Calculated properties

When Zr$_2$WRe$_3$ (space group P6$_3$/mmc, hexagonal) is calculated with GGA-PBE, the net magnetic moment is 0.00 μB per atom. When NaPb$_2$O$_4$ (space group Fd$\bar{3}$m, cubic) is calculated with r²SCAN, the volume is 16.3 Å³ per atom. When KTaN$_2$ (space group I$\bar{4}$2d, tetragonal) is calculated with r²SCANh, the calculated band gap is 3.71 eV. Experimentally, KTaN2 (Pbca) has a band gap of 2.5 eV (powder, diffuse reflectance). We ran r²SCAN+rVV10 on KCuHfS$_3$ (space group Cmcm, orthorhombic) and found that its energy to give off solid S is 1.83 eV per S atom and its mass that the first step gives off as S is 5.7 %. When Hf$_5$Ge$_3$O$_{16}$ (space group P3$_1$, trigonal) is calculated with HSE, the calculated band gap is 5.66 eV. When TlMnS$_2$ (space group C2/m, monoclinic) is calculated with r²SCAN, the density is 5.22 g/cm³ and the cohesive energy is 3.48 eV/atom. When KCuSeF (space group P4/nmm, tetragonal) is calculated with r²SCAN, the net magnetic moment is 0.00 μB per atom. We ran PBEsol+DMFT at 600 K on NaMnTiBr$_6$ (space group P312, trigonal) (double counting: following, kelvin: 600) and found that its magnetic ions' share of the states at the poorer edge of that gap is 86 %.